DFT (PBEsol) gives the Mn-Co-Ga compound Mn2CoGa (F-43m) (+3.6% biaxial strain in the (001) plane, other dimensions held) (remark: doubtful) a D(E) averaged from about 0.2 eV below to about 0.2 eV above EF of 0.357 states/eV per atom, an average Fermi velocity of 1.660 10⁵ m/s, a spin polarization around the Fermi energy of 66.92 %, a largest atomic spin magnetic moment of 2.862 Bohr magnetons, an elastic strain energy of 33.20 meV/atom and an average in-plane stress (σxx + σyy)/2 (tensile > 0) of 11.77 GPa.

DFT (PBEsol) gives cesium potassium bismuth fluoride (CsKBiF6) (P3m1) (remark: doubtful: the average over energy may be far from the value at the Fermi level itself, and can even change the other way) a D(E) averaged from about 0.4 eV below to about 0.4 eV above EF of 0.294 states/eV per atom.

DFT-LDA predicts that Pb2ZnO2I2 (C2/m) has a lowest optical phonon frequency at Γ (imaginary shown as negative) of 55.66 cm⁻¹.

DFT (PBEsol) gives ReAlSi (P4/nmm) a volume per atom of 13 Å3/atom.

DFT (PBEsol) predicts that cesium gallium hydride (CsGaH2) (Cmcm) has a polycrystalline shear wave velocity of 1.355 km s⁻¹ and an elastic Debye temperature θD of 162.9 K.

DFT (PBEsol) predicts that Ag2HgPbS2TeSe (P1) (remark: without LO-TO splitting) has a highest optical phonon frequency at Γ of 262 cm⁻¹.

SCAN+rVV10 predicts that InGe2Sb (I-42d) (remark: doubtful: it includes the strain energy of another functional's geometry) has a heat of formation of 0.1 eV atom⁻¹.

HSE06 hybrid DFT predicts that the Mo-Pb compound MoPb2 (I4/mcm) has a D(E) averaged from about 0.4 eV below to about 0.4 eV above EF of 0.344 states/eV per atom, a VRH shear modulus G of 76.42 GPa, an E_Hill of 186.5 GPa, a C11 of 208.2 GPa, a C12 of 44.69 GPa and a C13 of 65.03 GPa.

r²SCAN+rVV10 predicts that Ge2S3 (R-3) (-1% uniaxial strain along [0001]) has a volume per atom of 21 Å3/atom.

SCAN predicts that Zn2STe (P-4m2) has a calculated E_gap of 1.3 eV. Experiment gives ZnS0.5Te0.5 (alloy) a band gap of 2.36 eV.

optB88-vdW predicts that ruthenium nickel aluminum germanide (Ru2Ni4AlGe5) (I4/mmm) (remark: doubtful: it includes the strain energy of another functional's geometry) has a heat of formation of -0.1 eV atom⁻¹.

r2SCAN meta-GGA predicts that MoPt2-type VPt2 (Immm) (+2% biaxial strain in the (001) plane) has a volume per atom of 15 Å3/atom. When unstrained VPt2 (Immm) is measured, the volume is 14.39 Å³/atom (diffraction).

r²SCAN+rVV10 predicts that tin selenide (SnSe) (P3m1) (remark: without LO-TO splitting) has a highest optical phonon frequency at Γ of 203 cm⁻¹.

HSE06 hybrid DFT gives Rh3CuAl2 (P4/mmm) a lowest optical phonon frequency at Γ (imaginary shown as negative) of 116.5 cm⁻¹.

r²SCAN+D3(BJ) predicts that BiTeI (P3m1) has an a of 4.365 Å, a lattice parameter c of 7.011 Å, a theoretical density of 6.655 g cm⁻³, an average nearest-neighbor distance ⟨dNN⟩ of 3.118 Å and a mean separation ⟨d⟩ between bismuth and its 6 closest neighbors of 3.158 Å. Measurements on BiTeI (P3m1) find a = 4.31, c = 6.83 Å (CdI2 type (C6)) and a density of 6.91 g/cm³.

r2SCAN meta-GGA gives PbSb2SnO6 (R3) a calculated direct gap Eg,dir of 3.104 eV.

MACE-MPA-0 (machine-learned potential) predicts that the Nb-Ir-Cu-Pt compound NbIrCuPt (Pmmm) (remark: without LO-TO splitting) has a highest optical phonon frequency at Γ of 210 cm⁻¹.

vdW-DF2 gives PbSi7C8 (F-43m) a Poisson's ratio νH in the Hill approximation of 0.154, an aggregate compressional wave velocity VP of 9.151 km s⁻¹, a polycrystalline shear wave velocity of 5.852 km s⁻¹ and an elastic Debye temperature θD of 839.9 K.

DFT (PBEsol) predicts that NaAuGeSe2 (P2/c) has a lowest optical phonon frequency at Γ (imaginary shown as negative) of 37.08 cm⁻¹, an average electronic part of the relative permittivity of 10.10 and a long-wavelength index of refraction (isotropic average) of 3.178.

DFT (PBEsol) predicts that MgCuSn (F-43m) has a volume per atom of 19 Å3/atom. As measured, it has a volume of 20.09 Å³/atom (diffraction).

DFT (PBEsol) predicts that the Zr-Mo-Mg compound Zr2MoMg (P4/mmm) has a bulk modulus B of 92 GPa.

DFT (PBEsol) predicts that the Mg-Ni-Au compound Mg2NiAu4 (I4/mmm) has a D(E) averaged from about 0.2 eV below to about 0.2 eV above EF of 0.292 states/eV per atom, a VRH shear modulus G of 49.35 GPa, an E_Hill of 130.0 GPa, a C11 of 222.4 GPa, a C12 of 72.27 GPa and a C13 of 88.69 GPa.

HSE06 hybrid DFT predicts that the Zr-Pt-Ni-Ga compound ZrPtNiGa (P-6m2) has a calculated E_gap of 0.0 eV.

MACE-MPA-0 (machine-learned potential) predicts that Sr2Cu2MgO2Se2 (I4/mmm) has a volume per atom of 17 Å3/atom.

vdW-DF3-opt2 predicts that La3As2Bi (P-3m1) has a D(E) averaged from about 0.2 eV below to about 0.2 eV above EF of 0.203 states/eV per atom.

r2SCAN meta-GGA gives vanadium tantalum phosphide (VTaP2) (Imm2) (on the lattice of VMoP2) a D(E) averaged from about 0.2 eV below to about 0.2 eV above EF of 0.197 states/eV per atom, an average Fermi velocity of 2.853 10⁵ m/s, a direction-averaged Drude plasma frequency of 1.746 eV and a direction-averaged resistivity scaling figure of merit (ρ0λ) of 71.96 10⁻¹⁶ Ω m².

DFT (PBEsol) predicts that GaAl4As4Sb (I-4m2) has an average electron effective mass of 0.11 m0.

DD-r²SCANH gives ZrSiO4 (I-4m2) a calculated E_gap of 8.9 eV. In the lab, ZrSiO4 (phase not stated) shows a band gap of 6.5 eV.

r²SCAN+D3(BJ)-ATM gives Ba2La2O2Se3 (C2/m) (remark: doubtful: it includes the strain energy of another functional's geometry) a heat of formation of -2.8 eV atom⁻¹.

r2SCAN meta-GGA predicts that In4AsBi3 (R3m) (remark: without LO-TO splitting) has a highest optical phonon frequency at Γ of 195 cm⁻¹.

HSE06+D3(BJ) gives FeOCl-type TiNBr a calculated direct gap Eg,dir of 1.602 eV.

r2SCAN meta-GGA predicts that silver copper tantalum telluride (Ag2CuTaTe4) (P-42m) (at 6 GPa) has a calculated direct gap Eg,dir of 1.466 eV.